SnGeO4 (Cmmm), +1.8% shear strain between [001] and [010]; PBEsol; average distance from each atom to its closest neighbor 1.924 Å; d_min(O–first shell) 1.883 Å; maximum first-shell bond length around oxygen 2.080 Å
LaNaO6Zr2 (Pmma, No. 51); PBE (remark: doubtful); electron effective mass 0.79 m_0
SiSn (Cm, No. 8), sheared by +3% between the [100] and [010] axes; PBEsol; elastic strain energy 2.300 meV/atom; shearing stress (τ) 0.931 GPa
KO6ScTi2 (Pmm2, No. 25); PBE; E_form -2.98 eV per atom
Co3InN (Pm-3m, No. 221), keeping the Co3CdN lattice; PBEsol; average distance from each atom to its closest neighbor 2.051 Å; avg. NN distance at the In site (12 neighbors) 2.678 Å
2H-tungsten diselenide, biaxially strained by -1% in the (0001) plane; GFN1-xTB (tight binding); electron effective mass 0.51 m_0
Pb5SSe4 (Immm, No. 71), +1.2% uniaxial deformation along [001]; mBJ; harmonic average of the effective mass of holes over crystal directions 0.172 m_0
CsGeI3 (cesium germanium iodide) (Pm-3m, No. 221), keeping the CsSnI3 lattice; PBE; bulk modulus 8 GPa
Cr2GeI2Pb, atomically thin sheet, in-plane strain: +0.5%, biaxial; PBE; maximum local spin moment 3.925 μB; elastic strain energy 0.080 meV/atom; mean normal membrane stress (tension positive) 0.297 N/m
Mg2SSe5Zn4 (P3m1, No. 156); PBE; harmonic average of the effective mass of holes over crystal directions 0.396 m_0; modulus of rigidity (Hill average) 21.88 GPa; Young's modulus (Voigt–Reuss–Hill average) 57.72 GPa; C11 84.23 GPa; C12 39.88 GPa
C4Si3Sn (P3m1, No. 156), biaxially strained by +1.5% in the (0001) plane; PBE; lowest optical-branch frequency at the BZ center (negative for an imaginary mode) 115.2 1/cm; orientationally averaged electronic relative permittivity εr,∞ 7.882
SeTeZn2 (P3m1, No. 156); MACE-MPA-0 (machine-learned potential); average volume per atom 26.7 Å3/atom
Cu2CoSnS4 (copper cobalt tin sulfide) (C2, No. 5); PBE; total magnetic moment per atom 0.00 μ_B/atom
BaPbSn2O6 (P4/mmm), +1.6% uniaxial strain along [110], other dimensions held; PBEsol; elastic strain energy 2.779 meV/atom; uniaxial stress σ (positive in tension) 4.225 GPa
K2Sb2Al2O7 (P-3m1), +3.6% shear strain between [1-100] and [0001]; r²SCAN+D3(BJ)-ATM; lowest optical-branch frequency at the BZ center (negative for an imaginary mode) 48.82 1/cm; orientationally averaged electronic relative permittivity εr,∞ 3.043; long-wavelength refractive index n∞ averaged over polarisation directions 1.745
FMnSbSr (P4/nmm, No. 129), +3% uniaxial deformation along [001]; RPBE; total magnetic moment per atom 0.00 μ_B/atom
AgAuSn8 (C222, No. 21), biaxially strained by +0.75% in the (001) plane; PBEsol; a 6.554 Å; unit cell dimension b 11.77 Å; c lattice constant 6.501 Å; crystal density 8.306 g/cc; average distance from each atom to its closest neighbor 2.862 Å; d_min(Ag–first shell) 2.866 Å
BaLaO6Zr2 (Fm-3m, No. 225); LDA; bulk modulus 182 GPa
Ag5CuGaSn (Pmm2, No. 25), at 5 GPa; revPBE; electronic DOS in a window of about ±0.2 eV centered on the Fermi energy 0.270 states/eV per atom
CoFe2Ni (P4mm, No. 99); PET-OMat-S (machine-learned potential); lowest optical-branch frequency at the BZ center (negative for an imaginary mode) 71.58 1/cm
FeAg3 (Pmm2); PET-OMat-S (machine-learned potential); modulus of rigidity (Hill average) 33.20 GPa; Young's modulus (Voigt–Reuss–Hill average) 89.43 GPa; Poisson's ratio (Hill) 0.347; longitudinal wave speed cL in a polycrystal 3.857 km s⁻¹; transverse acoustic velocity vT in polycrystalline form 1.867 km s⁻¹; θD from elastic constants 245.2 K
C2GeSi (P3m1, No. 156), (0001)-plane biaxial strain: +2%, cell clamped out of plane; PBE; computed E_gap 1.72 eV
InS (indium monosulfide) (C2/m, No. 12); PBE+D3(BJ) (remark: without LO-TO splitting); ω_max(Γ) 290 1/cm [experiment: InS (Pnnm): highest zone-centre phonon 317.6 cm⁻¹ (single crystal, 300 K, Raman scattering)]
YTaBr7Cl (P1), +1.2% biaxial strain in the (100) plane; optB88-vdW (remark: doubtful); harmonic average of the effective mass of holes over crystal directions 1.585 m_0
AgCuHgI4 (P222, No. 16); PBE; harmonic average of the effective mass of holes over crystal directions 0.541 m_0; modulus of rigidity (Hill average) 6.86 GPa; Young's modulus (Voigt–Reuss–Hill average) 17.84 GPa; longitudinal wave speed cL in a polycrystal 2.084 km s⁻¹; transverse acoustic velocity vT in polycrystalline form 1.112 km s⁻¹
IrO6Pb2Sr (Fm-3m, No. 225); PBE; electronic DOS in a window of about ±0.2 eV centered on the Fermi energy 0.598 states/eV per atom
RbSnBr3 (rubidium tin bromide) (Pm-3m, No. 221), (111)-plane biaxial strain: +1%, cell clamped out of plane; PBE (remark: without LO-TO splitting); ω_max(Γ) 42 1/cm
AuPdTa2 (Pmmm, No. 47); PBE; crystal density 16.29 g/cc; average distance from each atom to its closest neighbor 2.816 Å; a 2.849 Å; unit cell dimension b 4.190 Å; c lattice constant 5.681 Å; avg. NN distance at the Pd site (12 neighbors) 2.877 Å
BaI3K (P4/mbm, No. 127); HSE06@PBE; computed Eg (direct) 4.168 eV
As3In3Mg2 (P4mm, No. 99); PET-OMat-S (machine-learned potential) (remark: doubtful: it relaxed to a cell whose proportions differ from the given one's by over 8%); lowest optical-branch frequency at the BZ center (negative for an imaginary mode) 24.02 1/cm
alpha-Sn (Fd-3m), at 1 GPa; GFN1-xTB (tight binding); average volume per atom 33.9 Å3/atom [experiment: Sn (Fd-3m) at ambient pressure: volume 34.19 Å³/atom (diffraction)]
zinc-blende ZnTe, biaxially strained by +0.5% in the (001) plane; bond-order (force field); elastic strain energy 0.271 meV/atom; half-trace of the in-plane stress tensor (compression negative) 0.320 GPa